Calculated properties

| formula | symmetry | method | remark | formation energy [eV/atom] | experiment |
|---|---|---|---|---|---|
| GeSi₂C₃ | C2/m, no. 12 | GGA-PBEsol | - | 0.5 | - |
| Co₂PtPdO₄ | C2/m, no. 12 | r²SCAN | doubtful: it includes the strain energy of another functional's geometry | -1.1 | - |
| GaAl2As3 | Imm2 | GGA-PBEsol | - | -0.4 | - |
| ZrWN2 | R-3m | GGA-PBE | - | -0.8 | - |
| Ti₂NbSe₆ | C2/m, no. 12 | PBE+D3(BJ) | - | -1.0 | - |
| Ba2ZrSnO6 | P4/mmm | GGA-PBE | - | -2.7 | - |
| Sn₂ZnMgO₆ | R3, no. 146 | WC | doubtful: it includes the strain energy of another functional's geometry | -1.9 | - |
| Ga₅ScN₆ | P3m1, no. 156 | r²SCAN | - | -0.8 | - |
| KSb₂NbO₆ | P4mm, no. 99 | GGA-PBE | doubtful: it includes the strain energy of another functional's geometry | -1.6 | - |
| Ni₃PtGeSi | P3m1, no. 156 | TPSS | - | -0.4 | - |
| SnCuO₂ | P4mm, no. 99 | DFT-LDA | doubtful: it includes the strain energy of another functional's geometry | -1.0 | - |
| alpha-quartz BeF2 | P3121 | GGA-PBEsol | doubtful: it includes the strain energy of another functional's geometry | -3.3 | formation enthalpy = -1027 kJ/mol (298 K, Kubaschewski thermochemical tables) |
| Ge₂Si₃ | C2/m, no. 12 | DFT-LDA | doubtful: it includes the strain energy of another functional's geometry | 0.0 | - |
| ZnPbS₂ | P3m1, no. 156 | DFT-LDA | - | -0.5 | - |
| GeHfCSn | P3m1, no. 156 | PET-OMat-S (machine-learned potential) | - | 0.4 | - |
| LiZn | Pm-3m | SevenNet-0 (machine-learned potential) | - | -0.2 | - |